Simulation summary

1. rhombohedral CdPb3S2Se2 (R3m, #160), [11-20] axis strained uniaxially by -3%: PET-OMAD-S (machine-learned potential) (remark: without LO-TO splitting) highest phonon wavenumber at q = 0 (without LO–TO splitting) 223 cm^-1
2. trigonal Pt2TaS3Se3 (P3m1, #156), [1-100] axis strained uniaxially by -2.4%: HSE12s calculated bandgap energy 0.00 eV
3. tetragonal CdLiPO4 (I-4, #82): AFQMC cohesive energy Ec 4.712 eV per atom
4. Mg2RuAl (P63/mmc): rSCAN (remark: doubtful: it includes the strain energy of another functional's geometry) E_f -0.24 eV per atom
5. triclinic ordered As2Se0.5S0.5 (P-1, #2): PBE0+SOC calculated bandgap energy 1.17 eV
6. AlB2-type hafnium diboride, [11-20] axis strained by +3%, remaining dimensions unchanged: TPSS electronic density of states near the Fermi level (within about 0.2 eV) 0.098 states/eV per atom, E_strained − E_unstrained 15.90 meV per atom, axial stress under uniaxial loading (tensile positive) 16.88 GPa
7. MnGaGe (P4/nmm): MACE-MPA-0 (machine-learned potential) (remark: without LO-TO splitting) highest phonon wavenumber at q = 0 (without LO–TO splitting) 212 cm^-1
8. orthorhombic PbCd2Se2S2 (Fmm2, #42): LAK effective mass of electrons 0.20 m_0
9. cubic AlCoMn2 (F-43m, #216), sheared by +4.5% between the [110] and [001] axes: r²SCAN E_strained − E_unstrained 9.718 meV per atom, σ_shear 5.297 GPa
10. Ca2La4Sn2CN (I4/mmm): GGA-PBEsol minimum optical phonon frequency ω_min at the Γ point (imaginary modes negative) 41.67 cm^-1
11. orthorhombic ordered Cs0.5Rb0.5S (Imm2, #44): GGA-PBEsol (remark: without LO-TO splitting) highest phonon wavenumber at q = 0 (without LO–TO splitting) 483 cm^-1
12. Heusler InCu2Sc (Fm-3m, #225): LDA electronic density of states near the Fermi level (within about 0.2 eV) 0.356 states/eV per atom, mean Fermi speed 5.979 10⁵ m/s
13. tetragonal ordered Si0.1Ge0.9 (I-4m2, #119): r2SCAN+rVV10 calculated bandgap energy 0.58 eV
14. orthorhombic PtIrW2 (Pmm2, #25): HSE06 (remark: doubtful: it includes the strain energy of another functional's geometry) E_f -0.32 eV per atom
15. rhombohedral MgSrBr2 (R-3m, #166): r²SCAN E_f -1.50 eV per atom
16. monoclinic BaGeAs2O8 (C2/m, #12): GGA-PBEsol (remark: without LO-TO splitting) highest phonon wavenumber at q = 0 (without LO–TO splitting) 898 cm^-1
17. hexagonal BeKSb (P63/mmc, #194): HSE06 E_f -0.31 eV per atom
18. orthorhombic SnNi2La2 (Immm, #71): optB88-vdW calculated bandgap energy 0.00 eV
19. tetragonal ordered Ta2W0.5Mo0.5 (P4/mmm, #123): PET-OMat-S (machine-learned potential) bulk elastic modulus 210 GPa
20. orthorhombic TiCs2Se3 (Cmcm, #63), under biaxial strain of +1% in the (010) plane: r²SCAN E_strained − E_unstrained 0.940 meV per atom, average in-plane stress (tensile positive) 0.417 GPa
21. trigonal TiHf2Se4Te2 (P3m1, #156): rVV10 electronic density of states near the Fermi level (within about 0.2 eV) 0.283 states/eV per atom
22. tetragonal AuZr2Hf (P4/mmm, #123): HISS minimum optical phonon frequency ω_min at the Γ point (imaginary modes negative) 76.37 cm^-1
23. orthorhombic Pt2Zr (Immm, #71): HSE06 bulk elastic modulus 198 GPa
24. monoclinic HfSrP2O8 (C2/m, #12): MACE-MPA-0 (machine-learned potential) minimum optical phonon frequency ω_min at the Γ point (imaginary modes negative) -36.35 cm^-1
25. monoclinic ordered Na3InAs1.5P0.5 (Cm, #8): LDA reciprocal of the direction-averaged inverse hole effective mass 0.174 m_0
26. cubic ZnCu4Er (F-43m, #216): PET-OMat-S (machine-learned potential) E_f -0.25 eV per atom
27. trigonal Al3CuNi2 (P-3m1, #164): r²SCAN (remark: without LO-TO splitting) highest phonon wavenumber at q = 0 (without LO–TO splitting) 344 cm^-1
28. tetragonal ScGeS (P4/nmm, #129): MACE-MPA-0 (machine-learned potential) arithmetic mean of the Voigt and Reuss shear moduli 56.87 GPa, Hill-averaged Young's modulus 138.0 GPa, single-crystal elastic constant C11 178.8 GPa, single-crystal elastic constant C12 63.85 GPa, single-crystal elastic constant C13 28.41 GPa, single-crystal elastic constant C33 136.8 GPa
29. hexagonal Cu4Zr3Si2 (P-62m, #189): r²SCAN (remark: doubtful) electrical resistivity at 300 K 76.1 μΩ cm
30. ZrTiSe4 (P2/m), +3% biaxial strain in the (100) plane: HSE06+D3(BJ) volume per atom 23.1 A^3/atom; vs experiment: unstrained ZrTiSe4 (P2/m): volume 23.13 Å³/atom (diffraction)
31. monoclinic ordered Sn0.25Ge0.5Si0.25O2 (P2/m, #10): vdW-DF3-opt2 reciprocal of the direction-averaged inverse hole effective mass 1.474 m_0
32. Cr3WSb8 (P422): PET-OMat-S (machine-learned potential) (remark: without LO-TO splitting) highest phonon wavenumber at q = 0 (without LO–TO splitting) 258 cm^-1